DFT results

BiSbSeTe2 (space group Cm) | PET-OMat-S+D3(BJ) (machine-learned potential) | G_VRH 17.68 GPa | polycrystalline Young's modulus (Hill) 45.82 GPa | polycrystalline Poisson's ratio ν (Hill average) 0.296 | longitudinal sound speed in the polycrystalline material 2.943 km s⁻¹ | transverse elastic wave velocity in the polycrystal 1.584 km s⁻¹ | Debye temperature from elastic constants 167.0 K
Y2InN3 (space group Immm) | GGA-PBE | G_VRH 90.73 GPa | polycrystalline Young's modulus (Hill) 227.7 GPa | polycrystalline Poisson's ratio ν (Hill average) 0.255 | longitudinal sound speed in the polycrystalline material 6.508 km s⁻¹ | transverse elastic wave velocity in the polycrystal 3.733 km s⁻¹
GaGeN2 (space group P6_3/mmc) | PET-OMat-S (machine-learned potential) | G_VRH 67.61 GPa | polycrystalline Young's modulus (Hill) 173.1 GPa | elastic modulus C11 180.9 GPa | elastic modulus C12 70.72 GPa | elastic modulus C13 69.44 GPa | elastic modulus C33 503.1 GPa
Cs4PdNiBi4 (space group C2/m) | PET-OMat-S (machine-learned potential) | G_VRH 4.85 GPa | polycrystalline Young's modulus (Hill) 12.77 GPa | polycrystalline Poisson's ratio ν (Hill average) 0.316 | longitudinal sound speed in the polycrystalline material 1.734 km s⁻¹ | transverse elastic wave velocity in the polycrystal 0.900 km s⁻¹ | Debye temperature from elastic constants 85.94 K
zinc-blende ZnO | r²SCAN | G_VRH 40.49 GPa | polycrystalline Young's modulus (Hill) 111.4 GPa | elastic modulus C11 177.0 GPa | elastic modulus C12 135.3 GPa | elastic modulus C44 63.04 GPa; vs expt.: ZnO (P63mc): Young's modulus = 123 GPa; ZnO (wurtzite, P63mc): shear modulus = 46 GPa (Voigt average from measured single-crystal stiffnesses)
Hg5SSe2Te2 (space group R3m) | Stillinger-Weber (force field) | G_VRH 16.40 GPa | polycrystalline Young's modulus (Hill) 44.25 GPa | elastic modulus C11 70.90 GPa | elastic modulus C12 37.74 GPa | elastic modulus C13 36.07 GPa | elastic modulus C33 78.20 GPa
BaCaTi2O6 (space group Fm-3m), on the lattice of BaSrTi2O6 | GGA-PBE | G_VRH 100.5 GPa | polycrystalline Young's modulus (Hill) 247.8 GPa | elastic modulus C11 276.7 GPa | elastic modulus C12 93.87 GPa | elastic modulus C44 107.0 GPa
TaSbO5 (space group Pm) | PET-MAD-S 1.6+D3(BJ) (machine-learned potential) | G_VRH 67.80 GPa | polycrystalline Young's modulus (Hill) 182.4 GPa | polycrystalline Poisson's ratio ν (Hill average) 0.345 | longitudinal sound speed in the polycrystalline material 6.564 km s⁻¹ | transverse elastic wave velocity in the polycrystal 3.192 km s⁻¹ | Debye temperature from elastic constants 446.9 K
Ta3VS10 (space group Pm) | PET-MAD-S 1.6 (machine-learned potential) (remark: doubtful: it relaxed to a cell whose proportions differ from the given one's by over 8%) | G_VRH 8.88 GPa | polycrystalline Young's modulus (Hill) 22.86 GPa | polycrystalline Poisson's ratio ν (Hill average) 0.288 | longitudinal sound speed in the polycrystalline material 2.785 km s⁻¹ | transverse elastic wave velocity in the polycrystal 1.520 km s⁻¹ | Debye temperature from elastic constants 165.8 K
Ga2PAs (space group P-4m2) | r²SCAN | G_VRH 52.57 GPa | polycrystalline Young's modulus (Hill) 129.4 GPa | elastic modulus C11 159.3 GPa | elastic modulus C12 25.58 GPa | elastic modulus C13 55.17 GPa
MnBr2 (manganese(II) bromide) (space group C2/m), on the lattice of MnCl2 | rVV10 | G_VRH 22.05 GPa | polycrystalline Young's modulus (Hill) 59.06 GPa | highest spin moment of any atom 4.276 μB | polycrystalline Poisson's ratio ν (Hill average) 0.339; vs expt.: unstrained MnBr2 (trigonal, P-3m1): ordered moment = 5 μB (for Mn, 1.35 K)
YScMn2O6 (space group P-3m1) | PET-OMat-S (machine-learned potential) | G_VRH 68.00 GPa | polycrystalline Young's modulus (Hill) 178.9 GPa | elastic modulus C11 232.4 GPa | elastic modulus C12 125.4 GPa | elastic modulus C13 123.1 GPa | elastic modulus C33 246.8 GPa
IrCo2Ni (space group P-6m2) | PET-OMat-S (machine-learned potential) | G_VRH 104.4 GPa | polycrystalline Young's modulus (Hill) 267.4 GPa | elastic modulus C11 372.6 GPa | elastic modulus C12 142.6 GPa | elastic modulus C13 111.6 GPa | elastic modulus C33 353.4 GPa
wurtzite copper(I) iodide (space group P6_3mc) | r²SCAN+D3(BJ) | G_VRH 15.45 GPa | polycrystalline Young's modulus (Hill) 41.82 GPa | elastic modulus C11 68.27 GPa | elastic modulus C12 41.39 GPa | elastic modulus C13 29.27 GPa
K2TaBiO6 (space group Fm-3m) | MACE-MPA-0 (machine-learned potential) | G_VRH 86.14 GPa | polycrystalline Young's modulus (Hill) 208.8 GPa | elastic modulus C11 269.2 GPa | elastic modulus C12 46.64 GPa | elastic modulus C44 72.52 GPa | polycrystalline Poisson's ratio ν (Hill average) 0.212
LiBiSCl2 (space group Cmcm) | PBE+D3(BJ) | G_VRH 21.35 GPa | polycrystalline Young's modulus (Hill) 54.01 GPa | polycrystalline Poisson's ratio ν (Hill average) 0.265 | longitudinal sound speed in the polycrystalline material 3.670 km s⁻¹ | transverse elastic wave velocity in the polycrystal 2.075 km s⁻¹
CuAu-ordered Ga2SbAs | GGA-PBE | G_VRH 32.57 GPa | polycrystalline Young's modulus (Hill) 80.63 GPa | elastic modulus C11 98.69 GPa | elastic modulus C12 19.40 GPa | elastic modulus C13 35.56 GPa | elastic modulus C33 82.95 GPa
C (space group R-3) | Tersoff (force field) | G_VRH 345.4 GPa | polycrystalline Young's modulus (Hill) 813.0 GPa | elastic modulus C11 807.0 GPa | elastic modulus C12 123.6 GPa | elastic modulus C13 97.90 GPa | elastic modulus C33 1720 GPa; vs expt.: C (diamond, Fd-3m): shear modulus = 535.7 GPa (isotropic polycrystal average), Young's modulus = 1200 GPa (approximate value)
cubic antiperovskite Ca3PbO, at 1 GPa | GGA-PBEsol (remark: doubtful) | G_VRH 46.12 GPa | polycrystalline Young's modulus (Hill) 110.8 GPa | elastic modulus C11 110.0 GPa | elastic modulus C12 37.49 GPa | elastic modulus C44 54.15 GPa | polycrystalline Poisson's ratio ν (Hill average) 0.201
ZnBi2SnO6 (space group R3) | MACE-MPA-0 (machine-learned potential) | G_VRH 16.13 GPa | polycrystalline Young's modulus (Hill) 45.32 GPa | elastic modulus C11 160.9 GPa | elastic modulus C12 100.3 GPa | elastic modulus C13 32.43 GPa | elastic modulus C33 106.6 GPa
Na4Mg2SeS3 (space group P1) | SevenNet-l3i5 (machine-learned potential) | G_VRH 11.75 GPa | polycrystalline Young's modulus (Hill) 30.17 GPa | Γ-point frequency of the computational cell's topmost phonon branch 302.1 1/cm | energy relative to the ordered Fmm2 structure 0.756 meV/atom | polycrystalline Poisson's ratio ν (Hill average) 0.284 | longitudinal sound speed in the polycrystalline material 4.400 km s⁻¹
TaNb3As2P2 (space group Cm) | PET-OMat-S (machine-learned potential) | G_VRH 97.45 GPa | polycrystalline Young's modulus (Hill) 246.9 GPa
Pb2SnSe3 (space group P-3m1) | PET-OMat-S (machine-learned potential) | G_VRH 22.93 GPa | polycrystalline Young's modulus (Hill) 58.72 GPa | elastic modulus C11 73.80 GPa | elastic modulus C12 23.64 GPa | elastic modulus C13 36.02 GPa | elastic modulus C33 62.08 GPa
Pb3GeSn2 (space group Imm2) | SevenNet-0 (machine-learned potential) (remark: doubtful: it relaxed to a cell whose proportions differ from the given one's by over 8%) | G_VRH 3.10 GPa | polycrystalline Young's modulus (Hill) 9.01 GPa | polycrystalline Poisson's ratio ν (Hill average) 0.452 | longitudinal sound speed in the polycrystalline material 2.272 km s⁻¹ | transverse elastic wave velocity in the polycrystal 0.676 km s⁻¹ | Debye temperature from elastic constants 68.24 K
MgCu2-type BaPd2 | MACE-MPA-0 (machine-learned potential) | G_VRH 27.47 GPa | polycrystalline Young's modulus (Hill) 72.55 GPa | elastic modulus C11 91.70 GPa | elastic modulus C12 55.22 GPa | elastic modulus C44 36.15 GPa | polycrystalline Poisson's ratio ν (Hill average) 0.321
VIn3O6 (space group R3) | PET-OMat-S (machine-learned potential) | G_VRH 58.94 GPa | polycrystalline Young's modulus (Hill) 157.5 GPa | elastic modulus C11 263.3 GPa | elastic modulus C12 145.6 GPa | elastic modulus C13 108.3 GPa | elastic modulus C33 210.4 GPa
chalcopyrite silver gallium selenide (space group I-42d) | GGA-PBEsol | G_VRH 18.49 GPa | polycrystalline Young's modulus (Hill) 50.33 GPa | elastic modulus C11 79.20 GPa | elastic modulus C12 53.87 GPa | elastic modulus C13 52.19 GPa; vs expt.: C11 = 80.1 GPa (inelastic neutron scattering), C12 = 51.6 GPa (inelastic neutron scattering), C13 = 52.6 GPa (inelastic neutron scattering)
Zn4Te3Se (space group P-43m) | PET-MAD-S 1.6 (machine-learned potential) | G_VRH 24.94 GPa | polycrystalline Young's modulus (Hill) 64.03 GPa | elastic modulus C11 70.79 GPa | elastic modulus C12 38.69 GPa | elastic modulus C44 33.51 GPa
RbLiS (space group P6_3/mmc), on the lattice of KLiS | GGA-PBE | G_VRH 22.55 GPa | polycrystalline Young's modulus (Hill) 56.45 GPa | elastic modulus C11 70.02 GPa | elastic modulus C12 21.34 GPa | elastic modulus C13 26.21 GPa
Ba2FeTaO6 (barium iron tantalate) (space group P4/mmm) | PET-OMat-S (machine-learned potential) | G_VRH 91.61 GPa | polycrystalline Young's modulus (Hill) 226.3 GPa | elastic modulus C11 290.9 GPa | elastic modulus C12 91.03 GPa | elastic modulus C13 86.73 GPa | elastic modulus C33 194.4 GPa
ScSi3 (space group Pm-3m) | PET-OMat-S (machine-learned potential) | G_VRH 27.97 GPa | polycrystalline Young's modulus (Hill) 74.45 GPa | elastic modulus C11 95.79 GPa | elastic modulus C12 62.20 GPa | elastic modulus C44 39.36 GPa | polycrystalline Poisson's ratio ν (Hill average) 0.331
AlAs (aluminum arsenide) | GGA-PBEsol | G_VRH 39.51 GPa | polycrystalline Young's modulus (Hill) 100.2 GPa | energy difference ΔE with respect to the wurtzite phase -4.81 meV/atom | polycrystalline Poisson's ratio ν (Hill average) 0.269 | empirically predicted hardness HV 5.965 GPa; vs expt.: shear modulus = 44 GPa, Young's modulus = 116 GPa, Poisson's ratio = 0.3 (zincblende), Knoop hardness = 5 GPa